First-principles data

Fe3Pb2 (R-3m) by MACE-MPA-0 (machine-learned potential) => cell volume per atom 18 Å3/atom
Cd4Hg2S3Se3 (No. 156), under biaxial strain of +1.6% in the (0001) plane by GW (G0W0 from r²SCAN) => calculated smallest valence-to-conduction band gap at the same k-point 0.742 eV
ZrScRu (Pmmm) by PET-OMat-S (machine-learned potential) => cell volume per atom 19 Å3/atom
Pt2U (No. 63) by GGA-PBEsol => DOS near EF (about ±0.2 eV) 2.227 states/eV per atom, spin polarization near the Fermi level 61.06 %, largest on-site spin moment 1.018 μB
AlGaTeSSe (Pc), +1.12% shear strain between [100] and [010] by r²SCAN => hole effective mass mh* harmonically averaged over directions 0.587 m_0, ΔE vs. the undeformed cell 0.288 meV per atom, shearing stress 0.290 GPa
alpha-hafnium by WC => DOS near EF (about ±0.2 eV) 0.821 states/eV per atom, Fermi velocity averaged over the Fermi surface 3.903 10⁵ m/s
AlLaSe2 (No. 8), under 3 GPa by HSE06 => lattice parameter a 8.258 Å, cell length b 8.323 Å, unit cell dimension c 5.872 Å, volumetric mass density 5.697 g cm⁻³, mean distance to the closest neighbouring atom 2.603 Å, smallest first-neighbour distance of aluminum 2.407 Å
CaCu6Si2 (No. 123) by GGA-PBEsol => lowest ω_opt(Γ) (< 0 if imaginary) 60.75 cm-1
CoMn2Ni (No. 187) by GGA-PBEsol => B0 292 GPa
InN2Ti3 (No. 194), under 16 GPa by BEEF-vdW => DOS near EF (about ±0.4 eV) 0.495 states/eV per atom
Co3Ni2RuTa2 (No. 65) by r²SCAN => cell volume per atom 12 Å3/atom
CuInO6Si2 (No. 146), under biaxial strain of +1% in the (0001) plane by evGW0@r²SCAN => calculated smallest valence-to-conduction band gap at the same k-point 2.728 eV
ordered GaTe0.25Se0.75 (No. 8), [010] axis strained uniaxially by +1.6% by vdW-DF-C09 (remark: doubtful: the differences between the cells may be largely numerical noise or rounding) => hole effective mass mh* harmonically averaged over directions 0.235 m_0
CoMg2Zn3 (No. 166), under +2.4% shear between [11-20] and [1-100] by r²SCAN => DOS near EF (about ±0.2 eV) 0.482 states/eV per atom, ΔE vs. the undeformed cell 1.558 meV per atom, shearing stress 1.384 GPa
Co4Cu3 (No. 139) by LDA (remark: doubtful: it includes the strain energy of another functional's geometry) => heat of formation 0.1 eV per atom
manganese arsenide (No. 62) by GGA-PBEsol => heat of formation -0.3 eV per atom [experiment: MnAs (P63/mmc): formation enthalpy -56.9 kJ/mol (298.15 K)]
GeORb (No. 139) by MACE-MPA-0 (machine-learned potential) (remark: doubtful: it relaxed to a cell whose proportions differ from the given one's by over 8%) => heat of formation -0.9 eV per atom
Au3NO3Se (No. 161) by PBEsol+D3(BJ) => me* 0.77 m_0
C3H9ClSi (P21/m) by r²SCANh => calculated energy gap 7.1 eV
LaAlO3 (Imma) by HSE12 => cell volume per atom 11 Å3/atom [experiment: LaAlO3 (Pm-3m): volume 11.08 Å³/atom (diffraction)]
C7H6N2 (No. 4) by r²SCAN (remark: doubtful) => hole effective mass mh* harmonically averaged over directions 7.078 m_0
AlHf3 (No. 223) by GGA-PBEsol => lowest ω_opt(Γ) (< 0 if imaginary) 81.71 cm-1
AlCSc2Y (No. 123) by LAK => DOS near EF (about ±0.2 eV) 0.149 states/eV per atom
O6Pb2ReZn (No. 87) by LDA (remark: doubtful: it includes the strain energy of another functional's geometry) => heat of formation -1.6 eV per atom
Mg4O8SiSn (No. 156) by rigid-ion Morse (force field) (remark: without LO-TO splitting) => ω_max(Γ) 888 cm-1
Mg2O7Ta2 (No. 12) by GGA-PBEsol => transverse wave speed cT in a polycrystalline solid 2.257 km/s, Debye temperature (elastic) 318.0 K
AgSbTe2 (Cmmm) by WC => DOS near EF (about ±0.2 eV) 0.406 states/eV per atom, Fermi velocity averaged over the Fermi surface 7.853 10⁵ m/s, relative energy E_rel (reference: Amm2 structure) 15.49 meV per atom
Ba2Ag2S2Se (C2/m) by HSE06 => calculated energy gap 2.0 eV
CoNiPt2 (No. 47), Pmmm configuration, 17% heteroatomic pairs by PET-OMat-S (machine-learned potential) => heat of formation -0.1 eV per atom
Cu2DySi2 (No. 139), under uniaxial strain of +2% in the [001] direction, other dimensions fixed by SevenNet-l3i5 (machine-learned potential) => ΔE vs. the undeformed cell 3.341 meV per atom, longitudinal stress in uniaxial tension (+) or compression (−) 3.350 GPa
AuInO2 (No. 166) by SevenNet-l3i5 (machine-learned potential) => B0 120 GPa
InN8ScY6 (No. 12), under biaxial strain of +1% in the (001) plane by r²SCAN => ΔE vs. the undeformed cell 3.084 meV per atom, half-trace of the in-plane stress tensor (compression negative) 3.692 GPa